{"formula": "Ni2SbBr", "sg": "No. 187", "case": "at 10 GPa", "xc": "r2SCAN meta-GGA", "theoretical band gap [eV]": 0.0}
{"formula": "PbCdSSe", "sg": "No. 186", "case": "-1.5% uniaxial strain along [0001]", "xc": "PET-OMat-S (machine-learned potential)", "strain energy [meV atom⁻¹]": 1.192, "σ (uniaxial, tension positive) [GPa]": -0.855}
{"formula": "InAlSn4N2", "sg": "P-6m2", "xc": "vdW-DF2", "remark": "doubtful: it includes the strain energy of another functional's geometry", "ΔH_f [eV per atom]": 0.5}
{"formula": "K3PS2Se2", "sg": "No. 42", "xc": "r2SCAN meta-GGA", "B_0 [GPa]": 18}
{"formula": "InGa2AlO6", "sg": "No. 146", "case": "-3% biaxial strain in the (0001) plane", "xc": "DFT-LDA", "electron effective mass m* [m0]": 0.26}
{"formula": "TiCu", "sg": "P-6m2", "case": "-2.4% biaxial strain in the (0001) plane", "xc": "r2SCAN meta-GGA", "average DOS within approximately ±0.2 eV of the Fermi level [states/eV per atom]": 0.909, "Fermi velocity averaged over the Fermi surface [10⁵ m/s]": 3.446}
{"formula": "TiCrP", "sg": "No. 189", "case": "at 15 GPa", "xc": "r2SCAN meta-GGA", "average DOS within approximately ±0.2 eV of the Fermi level [states/eV per atom]": 0.446}
{"formula": "Rh2CdSn", "sg": "No. 225", "xc": "AM05", "average DOS within approximately ±0.2 eV of the Fermi level [states/eV per atom]": 0.605, "Fermi velocity averaged over the Fermi surface [10⁵ m/s]": 3.827}
{"formula": "Sc2AlGaN4", "sg": "Pmmm", "xc": "r2SCAN meta-GGA", "minimum optical phonon frequency ω_min at the Γ point (imaginary modes negative) [cm⁻¹]": 24.10}
{"formula": "ScAl3O6", "sg": "No. 8", "xc": "DFT (PBE)", "reciprocal of the direction-averaged inverse hole effective mass [m0]": 2.442}
{"formula": "CaCdO2", "sg": "No. 123", "case": "+2.4% biaxial strain in the (001) plane", "xc": "PET-OMAD-S (machine-learned potential)", "minimum optical phonon frequency ω_min at the Γ point (imaginary modes negative) [cm⁻¹]": 124.0}
{"formula": "ordered W0.75Mo0.25Se2", "case": "ultrathin sheet, on the lattice of W3MoS8", "xc": "DFT (PBEsol)", "nearest-neighbor distance averaged over all atoms [Å]": 2.502, "thickness excluding van der Waals radii [Å]": 3.446, "avg. NN distance at the Se site (3 neighbors) [Å]": 2.503}
{"formula": "Pb2SnTiO6", "sg": "No. 38", "case": "+1% biaxial strain in the (001) plane", "xc": "DFT (PBEsol)", "cell length a [Å]": 4.035, "unit-cell parameter b [Å]": 8.045, "c-axis lattice parameter [Å]": 8.122, "crystallographic density D_x [g/cm³]": 8.527, "nearest-neighbor distance averaged over all atoms [Å]": 2.052, "minimum distance from Ti to its nearest neighbors [Å]": 1.797}
{"formula": "β-molybdenum monoboride", "experiment": "MoB (I41/amd): volume = 10.23 Å³/atom (diffraction)", "xc": "DFT (PBEsol)", "average volume per atom [Å^3/atom]": 10}
{"formula": "B2AsSb", "sg": "No. 115", "xc": "DFT-LDA", "minimum optical phonon frequency ω_min at the Γ point (imaginary modes negative) [cm⁻¹]": 155.0}
{"formula": "ReMoO6", "sg": "No. 123", "xc": "DFT (PBE)", "crystallographic density D_x [g/cm³]": 5.699, "nearest-neighbor distance averaged over all atoms [Å]": 1.892, "cell length a [Å]": 5.383, "c-axis lattice parameter [Å]": 3.802, "avg. NN distance at the Re site (6 neighbors) [Å]": 1.891}
{"formula": "TaNbO5", "sg": "No. 6", "case": "-1% biaxial strain in the (010) plane", "xc": "DFT-LDA", "remark": "doubtful", "reciprocal of the direction-averaged inverse hole effective mass [m0]": 2.052}
{"formula": "ordered Zr0.5Ti0.5Se2", "sg": "No. 115", "case": "at 1 GPa", "xc": "r2SCAN meta-GGA", "theoretical minimum direct band gap [eV]": 0.353}
{"formula": "Ti3MoSi8", "sg": "No. 38", "xc": "DFT-LDA", "average DOS within approximately ±0.4 eV of the Fermi level [states/eV per atom]": 0.403}
{"formula": "YInGa2O6", "sg": "No. 164", "xc": "r2SCAN meta-GGA", "theoretical band gap [eV]": 2.5}
{"formula": "Mg6CdZnSe8", "sg": "No. 12", "xc": "DFT-LDA", "theoretical band gap [eV]": 0.4}
{"formula": "ordered Si0.5Sn0.5", "sg": "No. 186", "xc": "DFT (PBEsol)", "elastic constant C44 [GPa]": 30.65, "Poisson's ratio (Hill)": 0.244, "empirical-model Hv [GPa]": 5.809, "polycrystalline longitudinal elastic wave velocity v_l [km/s]": 5.004, "polycrystalline shear wave velocity [km/s]": 2.912, "Debye temperature Θ_D from the average sound velocity [K]": 321.1}
{"formula": "3C-silicon carbide", "experiment": "formation enthalpy = -62.7 kJ/mol (3C, 298 K)", "xc": "r2SCAN+rVV10", "remark": "doubtful: it includes the strain energy of another functional's geometry", "ΔH_f [eV per atom]": -0.4}
{"formula": "Cs2SiF6 (cesium fluorosilicate)", "sg": "No. 225", "case": "+1% uniaxial strain along [111]", "experiment": "unstrained Cs2SiF6 (Fm-3m): highest zone-centre phonon = 723 cm⁻¹ (powder, infrared absorption in Nujol mull)", "xc": "r2SCAN+D3(BJ)", "remark": "without LO-TO splitting", "highest optical phonon frequency at Γ [cm⁻¹]": 721}
{"formula": "ThPt2", "sg": "No. 227", "xc": "DFT-LDA", "ΔH_f [eV per atom]": -1.0}
{"formula": "ordered Ti0.5Zr0.5O2", "sg": "No. 65", "experiment": "ZrTiO4 (Pbcn): formation enthalpy = -2024.1 kJ/mol, or -3.4964 eV/atom (298 K)", "xc": "PW91", "ΔH_f [eV per atom]": -3.4}
{"formula": "GaAlAs2", "sg": "P3m1", "case": "+1.2% biaxial strain in the (0001) plane", "xc": "HSE06@PBE", "theoretical minimum direct band gap [eV]": 1.553}
{"formula": "ordered Hf0.5Zr0.5O2", "sg": "No. 59", "xc": "DFT-LDA", "electron effective mass m* [m0]": 0.84}
{"formula": "Na4SiO4", "sg": "P-1", "experiment": "volume = 12.71 Å³/atom (diffraction)", "xc": "DFT (PBE)", "average volume per atom [Å^3/atom]": 13}
{"formula": "LiCrS2", "sg": "C2/m", "experiment": "LiCrS2 (phase not stated): ordered moment = 2.26 μB (for Cr, 4.2 K)", "xc": "DFT-LDA", "reciprocal of the direction-averaged inverse hole effective mass [m0]": 1.384, "maximum local spin moment [μB]": 2.542}
{"formula": "ordered GeS0.25Se0.75", "sg": "No. 6", "case": "+2% biaxial strain in the (001) plane, other dimensions held", "xc": "rev-vdW-DF2", "reciprocal of the direction-averaged inverse hole effective mass [m0]": 0.548, "strain energy [meV atom⁻¹]": 4.996, "average in-plane stress (tensile positive) [GPa]": 1.763}
{"formula": "CsO (cesium peroxide)", "sg": "No. 71", "case": "+3% uniaxial strain along [001]", "xc": "DFT (PBEsol)", "ε(0)": 8}